| compound | symmetry | case | method | remark | result | experiment |
|---|---|---|---|---|---|---|
| Ge1 K1 N1 O1 | Pca21 | - | AFQMC on cohesion (against r2SCAN) | - | AFQMC correction to the cohesive energy 0.05 eV/atom | - |
| Ba1 F1 Na1 Te1 | P4/nmm | - | r2SCAN+rVV10 | - | G 19 GPa; elastic modulus (E) 49 GPa | - |
| Sc5 Si1 Te5 | C2/m | - | r2SCAN+rVV10 | - | formation energy -1.31 eV/atom | - |
| KBa2Ga2F11 | I4/mmm | - | DFT-r2SCAN | - | formation energy -3.46 eV/atom | - |
| As1 In1 Pd5 | P4/mmm | - | the RPA on formation and cohesion (on r2SCAN's orbitals) | - | cohesive energy E_coh from ACFDT-RPA 3.85 eV/atom | - |
| Co1 Os3 | P-6m2 | - | DFT-r2SCAN | - | G 204 GPa; elastic modulus (E) 513 GPa | - |
| Fe5Ir | Cmmm | - | DFT-r2SCAN | - | formation energy -0.12 eV/atom | - |
| As5 Br1 Ca8 | I-4 | - | the RPA on formation and cohesion (on r2SCAN's orbitals) | from grey As | random-phase-approximation (RPA) formation energy -1.41 eV/atom | - |
| P1 Sr1 | P-62m | - | diffusion Monte Carlo on cohesion (with LDA's fixed nodes, against r2SCAN+rVV10) | - | ΔE_coh (DMC − DFT) -0.32 eV/atom | - |
| Nb1 Zn6 | Fm-3m | - | DFT-r2SCAN | - | incompressibility 92 GPa | - |
| dititanium carbide | R-3m | - | DFT-r2SCAN | - | formation energy -0.73 eV/atom | - |
| Ge1 N2 Th2 | I4/mmm | compare: mixture | RPBE against the same mixture relaxed again | - | RPBE reaction energy for formation from the competing phases 69 meV/atom | - |
| Fe1 Mn1 Si2 | P21 | (20-1) slab | DFT-r2SCAN | - | surface energy 1.98 J/m2 | - |
| Cu2 Ga1 In1 Te4 | I-4 | - | DFT-HSE06 | - | calculated lowest direct bandgap 1.16 eV | Cu2 Ga1 In1 Te4 (alloy, I-42d): band gap = 1.27 eV (film, optical absorption) |
| InTeS | P21/c | - | DFT-HSE06 | - | calculated lowest direct bandgap 1.66 eV | - |
| Ba6 Ca7 H26 | C2/m | - | DFT-HSE06 | - | calculated Eg 3.37 eV | - |
| Ba3 Na4 P4 | Immm | - | r2SCAN+rVV10 | - | V/N 25.7 Å³ per atom | - |
| CaBO2(OH) | P21/c | - | r2SCAN, Reuss's bound at 300 K | - | BR (300 K, r2SCAN) 70.1 GPa | - |
| O7 P4 Se1 | P-1 | - | DFT-r2SCAN | - | ε∞ (r2SCAN) 3.01 | - |
| rock-salt lutetium monoselenide | - | - | DFT-r2SCAN | - | net spin moment 0.00 μB per atom | - |
| Ag1 Ga1 Se4 Zn2 | I-42m | - | r2SCAN+rVV10 | - | G 23 GPa; elastic modulus (E) 62.3 GPa | - |
| Ga1 Ni2 O4 | Imma | - | DFT-HSE06 | - | calculated Eg 0.63 eV | - |
| sodium tetrathioarsenate | I-43m | (100) slab | DFT-r2SCAN | - | surface energy 0.32 J/m2 | - |
| Ga4GeSb2Se | I-4 | - | DFT-HSE06 | - | calculated Eg 0.82 eV | - |
| Ti5ON4 | Immm | (105) surface | DFT-r2SCAN | - | work function 2.66 eV | - |
| Bi1 In1 Te2 | R-3m | - | r2SCAN+rVV10 | - | net spin moment 0.00 μB per atom | - |
| H6 Ni2 Th1 | P6/mmm | - | DFT-r2SCAN | - | V/N 8.0 Å³ per atom | - |
| CuPN2 | I-42d | - | HSE06, without spin-orbit coupling | - | calculated absorber band gap in the cell 3.27 eV | - |
| FeSi-type ruthenium monosilicide | P213 | - | DFT-r2SCAN | - | V/N 13.0 Å³ per atom | - |
| Al1 Hf1 Pt1 | P-62m | (20-21) slab | DFT-r2SCAN | - | surface energy 1.96 J/m2 | - |
| As3 In1 Pd4 | Imm2 | - | DFT-r2SCAN | - | net spin moment 0.00 μB per atom | - |
| Al2 Mg1 N4 Si1 | I-42m | - | DFT-r2SCAN | - | V/N 10.5 Å³ per atom | - |